{"formula": "tetragonal InGeSbTe4", "sg": "I-4m2", "case": "under 6 GPa pressure", "xc": "r²SCAN", "cell volume per atom [Å^3/atom]": 28.0}
{"formula": "hexagonal HfTi5N6", "sg": "P-6m2", "xc": "r²SCAN", "average DOS within approximately ±0.4 eV of the Fermi level [states/eV per atom]": 0.356}
{"formula": "GaAl4P5", "sg": "Imm2", "xc": "PET-OMat-S+D3(BJ) (machine-learned potential)", "cell volume per atom [Å^3/atom]": 20.2}
{"formula": "orthorhombic BaPbHf2O6", "sg": "Pmm2", "xc": "rSCAN", "remark": "doubtful: it includes the strain energy of another functional's geometry", "heat of formation [eV per atom]": -3.20}
{"formula": "cubic Li4NiF7", "sg": "F-43m", "xc": "SevenNet-0 (machine-learned potential)", "GH [GPa]": 11.16, "VRH-averaged elastic modulus E [GPa]": 30.92, "elastic stiffness c11 [GPa]": 52.72, "elastic stiffness c12 [GPa]": 41.23, "elastic stiffness c44 [GPa]": 17.37, "Poisson's ratio (Voigt–Reuss–Hill average)": 0.386}
{"formula": "tetragonal PbSrTi2O6", "sg": "P4mm", "xc": "PBE", "lowest optical-branch frequency at the BZ center (negative for an imaginary mode) [cm-1]": -47.77, "⟨ε∞⟩": 6.536, "long-wavelength refractive index n∞ averaged over polarisation directions": 2.557, "extraordinary minus ordinary refractive index": -0.182, "experiment": "Pb0.5Sr0.5TiO3 (alloy): refractive index = 2.27 (film, at 532 nm)"}
{"formula": "Cs6OCl4", "sg": "R-3c", "case": "+2% biaxial strain in the (0001) plane, other dimensions held", "xc": "HSE06", "calculated Eg [eV]": 3.00}
{"formula": "CoWP", "sg": "Pnma", "case": "+3% biaxial strain in the (001) plane, other dimensions held", "xc": "PBE", "average DOS within approximately ±0.4 eV of the Fermi level [states/eV per atom]": 0.646, "energy difference ΔE with respect to the unstrained lattice [meV/atom]": 37.22, "mean in-plane stress (negative in compression) [GPa]": 15.25}
{"formula": "rhombohedral TaV2MoO6", "sg": "R3", "xc": "PBEsol", "remark": "doubtful: it includes the strain energy of another functional's geometry", "heat of formation [eV per atom]": -2.20}
{"formula": "cubic pyrochlore yttrium digermanate", "xc": "LAK", "conduction-band effective mass [mₑ]": 0.35}
{"formula": "ST12 germanium", "xc": "PBEsol", "lattice parameter a [Å]": 5.919, "c-axis lattice parameter [Å]": 6.995, "calculated density [g/cm^3]": 5.905, "average nearest-neighbor distance ⟨dNN⟩ [Å]": 2.485, "shortest Ge nearest-neighbor distance [Å]": 2.485, "experiment": "a = 5.93, c = 6.98 Å (γ, tP12, metastable, decompressed from β-Ge), density = 5880 kg/m³ (γ, tP12, metastable, decompressed from high pressure)"}
{"formula": "α-gallium(III) phosphate", "sg": "P3_121", "case": "-1% isotropic strain within the (0001) plane", "xc": "PBE", "lattice parameter a [Å]": 4.960, "c-axis lattice parameter [Å]": 11.31, "calculated density [g/cm^3]": 3.404, "average nearest-neighbor distance ⟨dNN⟩ [Å]": 1.595, "shortest Ga nearest-neighbour distance [Å]": 1.838, "longest Ga–X distance (X = first-shell neighbor) [Å]": 1.848, "experiment": "unstrained GaPO4 (P3121): a = 4.899, c = 11.034 Å (293 K, diffraction); unstrained GaPO4 (α-quartz homeotype, P3121): density = 3.57 g/cm³ (single crystal, 298 K)"}
{"formula": "BaSr2Hf3O9", "sg": "Cmmm", "xc": "MACE-MPA-0 (machine-learned potential)", "GH [GPa]": 97.34, "VRH-averaged elastic modulus E [GPa]": 243.4, "Poisson's ratio (Voigt–Reuss–Hill average)": 0.250, "longitudinal sound speed in the polycrystalline material [km s⁻¹]": 6.194, "speed of sound (shear waves, polycrystal) [km s⁻¹]": 3.575, "Debye temperature ΘD from the average sound velocity [K]": 485.5}
{"formula": "trigonal Nb3RuN4", "sg": "P3m1", "case": "-0.75% isotropic strain within the (0001) plane", "xc": "PBEsol", "εzz (z normal to the (0001) plane) [%]": 0.824}
{"formula": "monoclinic HfGeSi4N8", "sg": "Pm", "xc": "PBE", "ε(0)": 9.6}
{"formula": "rutile magnesium difluoride", "case": "-3.6% isotropic strain within the (001) plane", "xc": "PET-OMAD-S (machine-learned potential)", "cell volume per atom [Å^3/atom]": 10.5, "experiment": "unstrained MgF2 (P42/mnm): volume = 10.87 Å³/atom (diffraction)"}
{"formula": "tetragonal Pb2HfNbO6", "sg": "P4/mmm", "case": "-3% [100] uniaxial strain, lateral dimensions fixed", "xc": "SevenNet-0 (machine-learned potential)", "energy difference ΔE with respect to the unstrained lattice [meV/atom]": 12.83, "uniaxial stress (tension positive) [GPa]": -10.20}
{"formula": "hexagonal WMoSe2Te2", "sg": "P-6m2", "case": "+0.5% isotropic strain within the (0001) plane", "xc": "PBE+D3(BJ)", "cell volume per atom [Å^3/atom]": 22.0}
{"formula": "rutile ruthenia", "case": "-1% [001] uniaxial strain", "xc": "GFN1-xTB (tight binding)", "remark": "without LO-TO splitting", "maximum zone-center phonon frequency (no LO-TO splitting) [cm-1]": 527, "experiment": "unstrained RuO2 (rutile, P42/mnm): highest zone-centre phonon = 715 cm⁻¹ (B2g, highest of Raman-active modes only, Raman scattering)"}
{"formula": "stannite copper cadmium germanium selenide", "sg": "I-42m", "case": "(001) plane strained biaxially by -3.6%, remaining dimensions unchanged", "xc": "r²SCAN", "calculated Eg [eV]": 0.39, "experiment": "unstrained Cu2CdGeSe4 (stannite, I-42m): band gap = 1.29 eV (300 K, indirect)"}
{"formula": "HfSnS2Se2", "sg": "Cm", "xc": "optB88-vdW", "cell volume per atom [Å^3/atom]": 25.6}
{"formula": "monoclinic CuInBr4", "sg": "P2/m", "xc": "r2SCAN+D4", "heat of formation [eV per atom]": -0.92}
{"formula": "monoclinic Cu4In3ScO8", "sg": "C2/m", "xc": "MACE-MPA-0+D3(BJ) (machine-learned potential)", "GH [GPa]": 34.26, "VRH-averaged elastic modulus E [GPa]": 94.07, "Poisson's ratio (Voigt–Reuss–Hill average)": 0.373, "longitudinal sound speed in the polycrystalline material [km s⁻¹]": 5.381, "speed of sound (shear waves, polycrystal) [km s⁻¹]": 2.423, "Debye temperature ΘD from the average sound velocity [K]": 339.9}
{"formula": "cadmium dibromide", "case": "2D sheet", "xc": "GLLB-SC", "conduction-band effective mass [mₑ]": 0.44}
{"formula": "low quartz (silicon(IV) oxide)", "xc": "PBEsol", "ΔE vs. anatase [meV/atom]": -125.1}
{"formula": "rhombohedral InAlGa2O6", "sg": "R3", "xc": "r²SCAN", "remark": "doubtful: it includes the strain energy of another functional's geometry", "heat of formation [eV per atom]": -2.32}
{"formula": "tetragonal zirconium titanate", "sg": "I-4m2", "xc": "RPBE", "calculated minimum vertical band gap [eV]": 2.476, "experiment": "ZrTiO4 (alloy, Pbcn): band gap = 3.65 eV (diffuse reflectance at room temperature)"}
{"formula": "monoclinic LuScSi2O7", "sg": "C2", "case": "under 8 GPa pressure", "xc": "PBEsol", "cell volume per atom [Å^3/atom]": 11.4}
{"formula": "Cd4Hg2STe5", "sg": "P3m1", "xc": "HSE06", "calculated Eg [eV]": 0.26}
{"formula": "rhombohedral Ge3Sn3N8", "sg": "R-3m", "case": "+1% isotropic strain within the (11-20) plane", "xc": "HSE06@PBE", "calculated Eg [eV]": 1.50}
{"formula": "tetragonal SiPb", "sg": "I-4m2", "xc": "PBEsol", "remark": "doubtful: it includes the strain energy of another functional's geometry", "heat of formation [eV per atom]": 0.50}
{"formula": "Ag2TaNbO6", "sg": "R3", "xc": "PBEsol", "reciprocal of the direction-averaged inverse hole effective mass [mₑ]": 1.765}